crystal & symmetry & method & average plasma frequency [eV] & experimental value \\
\hline
Sc5Rh4Cd7 & P4/mmm & r2SCAN, from the Fermi surface & 4.10 & - \\
Hf3Ir & I-42m & PBEsol, from the Fermi surface & 1.92 & - \\
intermetallic Y₃Pa₂Ir₃ & P6₃/mcm & r2SCAN, from the Fermi surface & 2.01 & - \\
lanthanum zinc iodide La₂Zn₂I & R-3m & r2SCAN, from the Fermi surface & 0.91 & - \\
neodymium palladium arsenide NdPd₂As₂ & I4/mmm & r2SCAN+rVV10, from the Fermi surface & 4.41 & - \\
silver oxide Ag₃O & P6₃22 & r2SCAN, from the Fermi surface & 2.86 & - \\
nickel tantalum telluride NiTaTe₅ & Cmcm & r2SCAN+rVV10, from the Fermi surface & 2.98 & plasma energy 3.97 eV (single crystal, along a, Drude-Lorentz fit to polarized infrared reflectance) \\
Ti3InN & Pm-3m & r2SCAN, from the Fermi surface & 1.02 & - \\